CoC4O4·4H2O (C2/c): theory against experiment

Volume. Calculations give 9.06 Å³/atom with r²SCAN+U+rVV10. Measurements give 9.44 Å³/atom (298 K, diffraction).